Simulation summary

InAlAs2 (space group P3m1), uniaxial [0001] strain of +3.6%, laterally clamped
functional: DFT-PBEsol
energy relative to the unstrained cell: 12.52 meV/atom
uniaxial stress, positive in tension: 4.275 GPa

Hf2MoCN2 (space group P3m1), -0.5% biaxial strain in the (0001) plane
functional: revPBE
density of states within about 0.2 eV of the Fermi level: 0.347 states/eV per atom

Ti3Al3C5 (space group P6_3/mmc), +2% (0001) biaxial strain
functional: PET-OMat-S (machine-learned potential)
volume: 11.1 Å³/atom

AlPO4 (space group Pnma)
functional: PET-OMat-S (machine-learned potential)
volume: 10.2 Å³/atom
lab value: AlPO4 (P3121): volume 12.86 Å³/atom (diffraction)

LuYO3 (space group P3m1)
functional: optB88-vdW
lowest optical phonon at the zone centre (negative if imaginary): 117.3 cm⁻¹

Ga2Al3N2As3 (space group R3m)
functional: DFT-PBE
volume: 18.2 Å³/atom

Ge (space group Ia-3), +3% biaxial strain in the (110) plane, other dimensions held
functional: DFT (r2SCAN)
density of states within about 0.2 eV of the Fermi level: 0.136 states/eV per atom
energy relative to the unstrained cell: 17.17 meV/atom
mean in-plane stress, positive in tension: 4.350 GPa

Nb2S5 (space group I4/mmm)
functional: DFT (LDA)
volume: 33.2 Å³/atom

HfMoNb2N4 (space group Pmm2)
functional: PET-MAD-S 1.6 (machine-learned potential)
remark: without LO-TO splitting
top optical phonon: 690 cm-1

K2TaNbO6 (space group P4/mmm)
functional: DFT-PBEsol
remark: doubtful
mean electron mass: 0.39 m_e

trigonal Te (space group P3121), +1% biaxial strain in the (0001) plane
functional: PBE+D3+SOC
remark: without LO-TO splitting
top optical phonon: 127 cm-1
lab value: unstrained Te (P3221): highest zone-centre phonon 141 cm⁻¹ (Raman at room temperature)

Ni2CuAl3 (space group Pm), +0.75% (100) biaxial strain
functional: MACE-MPA-0 (machine-learned potential)
energy relative to the unstrained cell: 0.836 meV/atom
mean in-plane stress, positive in tension: 1.378 GPa